Simulation summary

ordered In$_{0.25}$Ga$_{0.25}$Al$_{0.5}$N in R3m, -1.2% biaxial strain parallel to (0001) / r²SCAN / theoretical band gap: 1.37 eV
SrZrF$_6$ (strontium hexafluorozirconate) in Cmme, in the BaZrF$_6$ lattice / HSE / theoretical band gap: 8.50 eV
Al$_2$Ni in Immm / r²SCAN / theoretical band gap: 0.00 eV
Ca$_2$BaPAs in P4mm / r²SCAN / theoretical band gap: 2.10 eV
BC8 elemental silicon, pressurized to 3 GPa / HSE / theoretical band gap: 0.00 eV; vs expt.: Si (BC8, Ia-3) at ambient pressure: band gap = 0.03 eV (direct)
ordered Na$_{0.5}$Li$_{1.5}$BF$_5$ in C2/m, +1% (001) biaxial strain, out-of-plane dimension fixed / GW (G0W0 from HSE06) / theoretical band gap: 12.51 eV
RhNb in P4/mmm, under +1.2% shear between [100] and [001] / HISS / theoretical band gap: 0.00 eV; vs expt.: unstrained RhNb (L1_0, P4/mmm): band gap = 0 eV (a metal, no gap)
PbSnO$_3$ (lead metastannate) in R$\bar{3}$, pressurized to 6 GPa / rSCAN / theoretical band gap: 2.96 eV; vs expt.: PbSnO3 (Fd-3m) at ambient pressure: band gap = 2.8 eV (powder, UV-vis diffuse reflectance)
Zn$_3$Hg$_2$MgSe$_6$ in P3m1 / HSE / theoretical band gap: 1.15 eV
MgCN$_2$ (magnesium carbodiimide) in R$\bar{3}$m, +1% biaxial strain parallel to (11$\bar{2}$0) / r²SCAN / theoretical band gap: 4.14 eV
CoCuAl2 in P4/mmm, on the lattice of TiCuAl2 / GGA-PBEsol / theoretical band gap: 0.00 eV
Hf$_3$CN in R3m / LDA / theoretical band gap: 0.00 eV
AuAgN$_4$Te$_2$ in P$\bar{1}$, under uniaxial strain of +0.75% in the [010] direction / HSE06+D3 / theoretical band gap: 0.68 eV
NbAgCs$_2$Se$_4$ in Fddd / DD-r2SCANH+SOC / theoretical band gap: 3.29 eV
Rh4CuAl5 in P-6m2, on the lattice of Ag4CuAl5 / MS-PBEl / theoretical band gap: 0.00 eV
In2Al2N3P in C2 / HSE03 / theoretical band gap: 1.15 eV